Within r2SCAN, the (001) facet of elemental silicon-II (film thickness 4.6 Å) is found to have an E_vac − EF of 3.96 eV. Experiment gives Si (Fd-3m) a work function of 4.85 eV (single crystal, (001) face, 2x1 reconstructed clean surface). The (11-20) facet of Ge2Sn (space group P-3m1, #164) (H-capped slab of thickness 8.4 Å) was studied in PBEsol, where its nucleus-to-nucleus film thickness excluding hydrogen atoms equals 6.434 Å and its minimum pair distance r_min (H atoms omitted) equals 2.443 Å. A substitutional tin impurity at the titanium site (Sn_Ti) in ordered Hf1.5Ti0.5N (space group Cc, #9) (site fraction 1/6) was studied in PBE, where its energy of substitution equals 2.97 eV. The (11-20) facet of PtTe (space group R-3m, #166) (film thickness 4.0 Å) was studied in PBEsol, where its calculated electronic band gap equals 0.00 eV. Experimentally, bulk PtTe (R-3m) has a band gap of 0 eV (a metal, no gap). Within HSEsol, a substitutional barium impurity at the strontium site (Ba_Sr) in tetragonal strontium dicarbide (site fraction 1/8) is found to have a calculated widest gap in the density of states around EF of 2.839 eV and a calculated gap between the highest occupied and lowest unoccupied levels of 2.839 eV. The (010) facet of TiMoSi2 (space group P-6m2, #187) (film thickness 5.8 Å) was studied in PBEsol, where its calculated electronic band gap equals 0.00 eV. A substitutional manganese impurity at the cobalt site (Mn_Co) in B20 cobalt monosilicide (site fraction 1/16) was studied in PBE (remark: doubtful: the moment doesn't fit the electron count, so bands are partly filled on this k-mesh), where its total magnetic moment per cell equals 1.729 Bohr magnetons and its maximum spin magnetic moment on a single atom equals 0.573 Bohr magnetons. Al4Ga2PAs2Sb3 (space group Pm, #6) was studied in LDA, where its electron effective mass m* equals 0.12 m0. HfZrNbS6 (space group Cm, #8) was studied in PET-OMat-S (machine-learned potential) (remark: doubtful: it includes the strain energy of another functional's geometry), where its heat of formation equals -1.33 eV per atom. Within SevenNet-l3i5 (machine-learned potential), a neutral niobium-site vacancy (V_Nb) in WC-type niobium mononitride (space group P-6m2, #187) (Nb-rich chemical potentials, 36 atoms per supercell, biaxial ε∥ = -0.5% in (0001)) is found to have a ΔEf of 3.89 eV. Within PBEsol, the (11-20) facet of AlBNSb (space group R3m, #160) (film thickness 8.5 Å) is found to have an avg. NN distance rNN of 1.785 Å, a film thickness t from the outermost nuclear positions of 7.821 Å and a shortest interatomic contact of 1.413 Å. The (100) facet of LiFeF4 (space group Cmmm, #65) (film thickness 9.7 Å) was studied in PBE (remark: not the ground state), where its maximum spin magnetic moment on a single atom equals 4.027 Bohr magnetons. The (11-20) surface of Sn5S2Se3 (space group R-3m) (6.3 Å film) was studied in PBE, where its surface energy equals 0.41 J/m2. Within PBEsol, the (001) surface of FeB-type YNi (space group Pnma) (10.8 Å film) is found to have an E_vac − EF of 3.17 eV. Within PBE, a substitutional nickel impurity at the gold site (Ni_Au) (next to 12 Au) in CuAu7 (space group Fm-3m, #225) (3.57% Ni doping) is found to have a length of lattice vector a of 8.181 Å, a mean dopant–neighbour distance over the 12 closest atoms of 2.839 Å and a relative variation of the volume per atom of -1.207 %. HfSnTeS3 (space group Pm) was studied in LAK, where its calculated electronic band gap equals 0.00 eV.